We ran r2SCAN+rVV10 on an unsupported 6-cation-layer (001) slab cleaved from ferroelectric o-Hf<sub>0.5</sub>Zr<sub>0.5</sub>O<sub>2</sub> (Pca21) (polar axis c, Hf and Zr in alternate planes, with 1 × (O replaced by N on the positive face and O replaced by F on the negative face) per 26 Å² cell) (remark: not checked against measurements) and found that its layer-resolved ECoN, cation layer 1 from the positive (P+) polar surface is 5.0, its layer-resolved ECoN, cation layer 2 from the positive (P+) polar surface is 6.7, its layer-resolved ECoN, cation layer 3 from the positive (P+) polar surface is 6.7, its layer-resolved ECoN, cation layer 4 from the positive (P+) polar surface is 6.8, its layer-resolved ECoN, cation layer 5 from the positive (P+) polar surface is 6.7 and its layer-resolved ECoN, cation layer 6 from the positive (P+) polar surface is 5.8.
We ran transition-state theory on ωB97M(2)//ωB97M-V on the gas-phase reaction Zr(NHMe)4 → ZrH(NHMe)3 + HN=CH2 (remark: not checked against measurements; the saddle lies below the separated products) and found that its log10 of the high-pressure-limit unimolecular rate constant k∞ in s⁻¹ at 200 °C is -6.7, its log10 of the high-pressure-limit unimolecular rate constant k∞ in s⁻¹ at 300 °C is -3.3 and its log10 of the high-pressure-limit unimolecular rate constant k∞ in s⁻¹ at 400 °C is -0.9.
When H<sub>2</sub>S on the fully Si–H terminated Si(110) surface (not dissociated, surface concentration 0.80E14 cm-2) is calculated with RPA+rSE@PBEsol//r2SCAN+rVV10 (remark: not checked against measurements), the E<sub>slab</sub>+ads − E<sub>slab</sub> − E<sub>ads</sub>,free is -0.15 eV.
When gaseous SiHEt2 (name: diethylhydridosilicon) is calculated with r2SCAN-D4//ωB97X-D3(BJ) (remark: not checked against measurements), the vertical IP is 7.56 eV, the ionization energy (adiabatic) is 6.58 eV, the vertical electron affinity is 0.33 eV and the vertical photodetachment energy of the anion is 1.37 eV.
When the reaction Hf(NMe2)4 → C8H23HfN4* + H* (by C-H scission; Hf(NMe2)4 = tetrakis(dimethylamido)hafnium) at a full inhibitor layer of benzotriazole (bound by benzotriazole → C6H5N3*; 2.0 per nm²) on clean (110) facet of W (1.48 nm² periodic slab, gas held at 10 Pa) is calculated with transition-state theory on optB88-vdW//r2SCAN+rVV10 (remark: not checked against measurements; with estimated vibrations), the base-10 logarithm of the unimolecular rate constant from the adsorbed state in s⁻¹ at 250 °C is 1.5.
We ran DFT (LDA) on rutile TiO2 with 2 Ge for Ti in 8 formula units (one quasi-random cell, stress-free, space group Imm2, the ideal rutile cell's axes a ≤ b, single domain at 0 K and fixed strain) (remark: the same calculation in r2SCAN+rVV10 missed its lab check; a very soft mode makes the permittivity uncertain along one axis; functionals disagree on whether it's polar; undoped rutile TiO2 comes out much too soft) and found that its lowest principal value of the static dielectric constant κ is 68.1, its second-largest principal static dielectric constant is 327 and its largest principal component of the total (electronic + ionic) static dielectric tensor is 374.
When an O atom (bonded to 2 In and 1 Ga; 3.46 Å from the defect) at an O vacancy holding one H (charge -1; as H on metal; the missing O was bonded to 3 In and 1 Ga; nearest metals Ga at 1.7 Å, In at 1.8 Å, In at 2.5 Å, Ga at 3.6 Å and Ga at 3.7 Å) in amorphous In-Ga-O with In:Ga = 1:1 is calculated with DFT (r2SCAN) (remark: not checked against measurements; a learned potential made the glass; metals trap two of the electrons, and in HSE06 such forms are almost never as stable as charge +1; without the cell's charged background, about 0.2 eV higher per unit of positive charge; with the core hole its sign may differ), the initial-state O 1s core-level binding energy shift relative to the O average in the defect-free film is -0.44 eV and the initial-state O 1s core-level binding energy shift relative to the same atom in the defect-free structure is -0.28 eV.
When an indium-for-silicon substitution in β-silicon nitride (q = -3, off-site relaxation to a geometry resembling In_i + neighboring vacancy) is calculated with PBEsol (partly with r2SCAN force constants) + T-matrix (remark: not checked against measurements; the defect's scattering is probably a little low; a weak resonance can come from the cell's size; this method makes the pure crystal's conductivity far too high), the phonon-scattering resonance frequency f<sub>res</sub> is 2.5 THz.
When the reaction Ru(tmm)(CO)3 → Ru(tmm)(CO)2* + CO (Ru(tmm)(CO)3 = tricarbonyl(trimethylenemethane)ruthenium) on amorphous SiO<sub>2</sub> slab terminated by 4.1 F per nm² (1.45 nm² periodic slab, gas held at 10 Pa) is calculated with transition-state theory on r2SCAN+rVV10 (remark: this method missed its lab check on sticking probabilities; a lower path may exist; one patch of a glass that a learned potential made; the slab has a lower form), the E<sub>a</sub>(from adsorbed state, 250 °C) in the Arrhenius rate law is 2.10 eV, the log₁₀ of the Arrhenius prefactor for the surface reaction starting from the adsorbed state, in s⁻¹, at 250 °C is 13.8, the base-10 logarithm of the unimolecular rate constant from the adsorbed state in s⁻¹ at 250 °C is -6.4, the log10 of the back-reaction rate constant in s⁻¹ at 250 °C is 9.2 and the log10 of the reactive sticking coefficient at 250 °C is -18.0.
When an adlayer of Cp on Si-terminated C54-TiSi2(111) (1.82 nm² cell) is calculated with RPBE//rev-vdW-DF2 (remark: not checked against measurements), the average formation energy per adsorbed species at 5.0 per square nanometre, relative to CH<sub>4</sub> and H<sub>2</sub> in the gas phase is 7.52 eV.
We ran BEEF-vdW on rescaled rev-vdW-DF2 geometries on Ga substituting for one Nb atom at a depth of 4.1 Å in Si-terminated NbSi<sub>2</sub>(10-12) (remark: the same calculation in rev-vdW-DF2 missed its lab check on pure metals) and found that its ΔE<sub>sub</sub> (Ga from GaH<sub>3</sub>(g) − 3/2 H<sub>2</sub>(g), Nb to Nb(s)) is 2.60 eV.
We ran DFT (r2SCAN) on the asymmetric (2 -1 2)/(1 3 -4) GB (θ = 103°) in RhSi with the MnP structure (remark: not checked against measurements) and found that its grain boundary energy (γ<sub>gb</sub>) is 1.18 J m-2.
We ran PBE0-D3(BJ) on the gas-phase reaction SiH3(OPh) → SiH2 + phenol (remark: not checked against measurements) and found that its ΔH<sub>rxn</sub> at 298 K is 311.6 kJ mol⁻¹ and its reaction entropy at a temperature of 298 K and a pressure of 1 bar is 157 J/(mol K).
When a Si dangling bond (backed by three Si) near the interface of Al2O3 on Si(001) (0.9 Å into the Si from interface 1, the upper (001) face of Si against Al2O3, total charge 0, reaction: Si• + NH3 → Si-NH2 + H) is calculated with DFT (r2SCAN) (remark: one path at one site in one model; the bonds that change differ from those named; the released atom ends up bonded, not free; not checked against measurements), the energy change from the isolated neutral dangling bond and gaseous NH<sub>3</sub> to the initial state is -0.30 eV and the transition-state energy relative to the isolated neutral dangling bond and gas-phase NH<sub>3</sub> is 1.43 eV.
When the ligand redistribution RhCl₃(g) + AlH₃(g) → RhHCl₂(g) + AlH₂Cl(g) is calculated with CCSD(T)//ωB97X-D3(BJ) (remark: not checked against measurements; a ground state's spin is unsure; a large T1 diagnostic), the Δ<sub>r</sub>H(298 K) is -183.3 kJ mol⁻¹.
We ran scalar-relativistic PBE0 on a pair of neutral C and Xe atoms in vacuum (lowest-energy state found, classical scattering from the repulsive branch, as a function of c.m. collision energy) (remark: not checked against measurements) and found that its momentum transfer cross-section σ<sub>mt</sub> at a collision energy of 100 eV is 3.18 Å², its momentum transfer cross-section σ<sub>mt</sub> at a collision energy of 300 eV is 1.76 Å², its momentum transfer cross-section σ<sub>mt</sub> at a collision energy of 1000 eV is 0.812 Å² and its momentum transfer cross-section σ<sub>mt</sub> at a collision energy of 3000 eV is 0.349 Å².
When an O atom (neighbours Ga at 1.89 Å (which has 5 O), In at 2.16 Å (5 O), In at 2.22 Å (6 O), In at 2.25 Å (5 O); 3.89 Å from the defect) at an O vacancy (charge +2; the missing O was bonded to 1 In and 2 Ga; nearest metals Ga at 2.1 Å, In at 2.3 Å, Ga at 2.8 Å, In at 3.4 Å and Ga at 3.4 Å) in amorphous In-Ga oxide (In:Ga = 3:1) is calculated with LAK ΔSCF on r2SCAN geometries (remark: not checked against measurements; a learned potential made the glass; includes a lasting rearrangement of the glass; without the cell's charged background, about 0.2 eV higher per unit of positive charge), the O 1s XPS binding energy shift vs. the mean over O atoms in the defect-free film is 0.21 eV.
We ran HSE06 (partly with r2SCAN force constants) + T-matrix and Boltzmann transport on a boron interstitial in GaN (gallium nitride) (q = +3, defect density 1×10²⁰ cm⁻³, RTA at 300 K, without phonon-carrier scattering) (remark: the same calculation in r2SCAN missed its lab check on dopants that give free carriers; the defect's scattering is probably a little low; from a small supercell, whose images affect the defect strongly) and found that its frequency at which the cumulative κ<sub>L</sub> reaches 50% of its total is 1.4 THz and its phonon mean-free-path threshold below which 50% of heat conduction occurs is 970 nm.
We ran r2SCAN+rVV10 on H2O adsorbed on a full inhibitor layer of ethanol (bound by EtOH + OH* → C2H5O* + H2O; 5.9 per nm²) on a-HfO<sub>2</sub> slab with 6.7 surface OH per nm² (1.19 nm² supercell) (remark: one patch of a glass that a learned potential made; the reference surface relaxed to a lower form) and found that its adsorption-induced change in cell dipole moment, positive with the positive end outward is -0.03 e Å, its vibrational zero-point term in the adsorption energy is 0.11 eV and its adsorption entropy ΔS<sub>ads</sub> at 250 °C and 1 bar, harmonic approximation is -154 J/(mol K).
We ran transition-state theory on r2SCAN-D4//PBE0-D3(BJ) on the gas-phase reaction Sb(vinyl)3 → SbH(vinyl)2 + C2H2 (remark: not checked against measurements) and found that its log10 of the high-pressure-limit unimolecular rate constant k∞ in s⁻¹ at 200 °C is -17.0, its log10 of the high-pressure-limit unimolecular rate constant k∞ in s⁻¹ at 300 °C is -11.5 and its log10 of the high-pressure-limit unimolecular rate constant k∞ in s⁻¹ at 400 °C is -7.7.
When silicon-doped tetragonal-phase ZrO<sub>2</sub> (P42/nmc), doping level 6.25% of cation sites (polar-phase (001) in-plane lattice, ε<sub>∥</sub> = +2%, this phase in its lowest-energy epitaxial orientation, single quasirandom Zr<sub>30</sub>Si<sub>2</sub>O<sub>64</sub> supercell) is calculated with DFT (LDA) (remark: the same calculation in r2SCAN+rVV10 missed its lab check; the tetragonal cell is distorted, and is tetragonal only on average), the mean strain-clamped static permittivity, electronic plus ionic is 23.7, the static permittivity normal to the film at fixed strain, with its fourfold axis in the film's plane is 26.0, the smallest eigenvalue of the static ε<sub>r</sub> tensor at zero strain change is 19.5, the middle eigenvalue of the static dielectric tensor at fixed strain is 25.0 and the highest principal static relative permittivity at constant strain is 26.6.
When the head-to-tail 90° domain wall on the (101) plane in Pca21 ZrO<sub>2</sub> (a twin that exchanges a and c, by the operation (c,b,a)) is calculated with r2SCAN+rVV10 (remark: not checked against measurements), the areal energy density of the domain wall is 383.6 mJ/m², the domain-wall migration barrier for a one-step shift of the whole wall, with O staying in its cation tetrahedron is 141.0 mJ/m², the threshold electric field for barrierless motion of the entire domain wall at 0 K (O stays in its cation tetrahedron) is 11 MV/cm, the polarization change across the domain wall, O staying in its cation tetrahedron is 74.6 μC cm⁻² and the expansion normal to the domain wall is -3 pm.
We ran r2SCAN+rVV10 on a Si atom (bonded to 4 Cl, and to O of the surface) of intact adsorbed SiCl4 on amorphous Al<sub>2</sub>O<sub>3</sub> surface with OH at an areal density of 7.2 nm⁻² (θ = 0.90 nm⁻²) (remark: one small patch, and a learned potential made the glass; the surface is metastable, as it has a lower form; a bond of the surface opens) and found that its length of the shortest silicon–chlorine bond is 2.06 Å, its d<sub>max</sub>(Si–Cl) is 2.25 Å, its length of the Si-O bond to the substrate is 1.73 Å and its vertical position with respect to the top non-H surface atom prior to adsorption is 1.0 Å.
When Zr-alloyed SrTiO<sub>3</sub> perovskite with 4 Zr on the Ti sublattice per 8 formula units (Cc (No. 9), one stress-free SQS cell, pseudocubic setting with a ≤ b ≤ c) is calculated with r2SCAN+rVV10 (remark: not checked against measurements; the cell is polar, so this may be a frozen ferroelectric's response; omits the quantum motion that keeps real SrTiO3 non-polar; includes local shifts around the defects), the polarization estimated from nominal ionic charges is 11.6 μC cm⁻².
When an O atom (bonded to 4 Zn at 1.97 to 2.03 Å) in amorphous indium gallium zinc oxide with an atomic ratio of In:Ga:Zn = 1:1:2 (sample 3, generated by quenching, no defect introduced) is calculated with r2SCAN with semicore states (remark: such values missed their lab check; a learned potential made the glass; the sign means little, as η is near 1), the ¹⁷O quadrupole coupling constant (C_Q) is -2.41 MHz.
When Ga_Si in MoSi<sub>2</sub>(112) (tetragonal phase, Si termination, depth 2.5 Å) is calculated with r2SCAN+rVV10 on rescaled rev-vdW-DF2 geometries (remark: the same calculation in rev-vdW-DF2 missed its lab check on pure metals), the ΔE<sub>sub</sub> (Ga from GaH<sub>3</sub>(g) − 3/2 H<sub>2</sub>(g), Si to Si(s)) is -0.92 eV and the energy of the impurity at this site relative to the same kind of site 4.4 Å deep (negative means more stable here) is 0.06 eV.
We ran r2SCAN+rVV10 on rescaled r2SCAN geometries on the neutral vacancy in Pd (palladium) (space group Fm-3m) (remark: not checked against measurements; run without spin, though r2SCAN would give the crystal moments) and found that its E<sub>f</sub> is 1.4 eV. Experimentally, Pd (Fm-3m) has a vacancy formation energy of 1.85 eV (by positron annihilation).
We ran DFT-PBEsol on Ti at the coincidence boundary between Mo (110) and TiN (001) (area per solute 0.84 nm², supercell with 12:10 surface cells, rotation angle 26.2°, in-plane strains in TiN of -1.9% and -4.1%) (remark: not checked against measurements; an idealized interface, with no sites tried inside the TiN) and found that its lowest segregation energy, referenced to a substitutional site in bulk Mo (negative values favour segregation) is -0.10 eV.
We ran LAK + Landauer transport on Cu at the symmetric (11-22)[1-100] tilt GB in Ru (hcp) (on Ru sites, solute coverage 1.06 atoms/nm²) (remark: the same calculation in r2SCAN missed its lab check on pure metals' clean boundaries; may not be converged) and found that its solute contribution to the specific grain boundary resistance is 0.060 fΩ m², its areal resistance is 0.454 fΩ m², its mean electron reflectance is 43.3 % and its area-normalised Landauer conductance, G/A is 0.9552 ×10¹⁵ S/m².
When the gas-phase reaction e + C<sub>3</sub>F<sub>3</sub> → C<sub>2</sub>F⁺ + CF<sub>2</sub> + 2e (parent molecule: trifluoropropargyl radical) is calculated with CCSD(T)//ωB97X-D3(BJ) (remark: not checked against measurements), the 0 K thermochemical limit for the reaction is 15.15 eV.
When a Ga atom (neighbours O at 1.78, 1.89, 1.89 and 1.90 Å; nearest metal Zn at 2.79 Å; 4.5 Å from the defect) at an O vacancy holding one H (charge 0; as H on metal; the missing O was bonded to 5 Zn; nearest metals Zn at 2.0 Å, Zn at 2.2 Å, Zn at 2.2 Å, Zn at 2.4 Å and Zn at 2.4 Å) in amorphous Ga-Zn-O with Ga:Zn = 1:5 is calculated with HSE06 on r2SCAN geometries (remark: not checked against measurements; a learned potential made the glass; it may ionize in a larger cell; this method's Ga and In couplings were 30 to 70% too small in two measured radicals; the isotropic part lacks core polarization; this form is never the stable one in HSE06), the ⁶⁹Ga Fermi-contact hyperfine constant is 141 MHz, the ⁶⁹Ga principal HFCC (smallest in magnitude) is 137 MHz, the principal value of A(⁶⁹Ga) with the second-largest magnitude is 137 MHz and the largest-magnitude ⁶⁹Ga A-tensor principal component is 149 MHz.
We ran rev-vdW-DF2 on CCCHCHCCC on the (110) surface of molybdenum and found that its minimum bond length from adsorbed-species carbon to surface molybdenum is 2.03 Å, its r<sub>max</sub>(C–C), adsorbate-internal bonds is 1.43 Å and its longest C-H bond length in the adsorbate is 1.10 Å.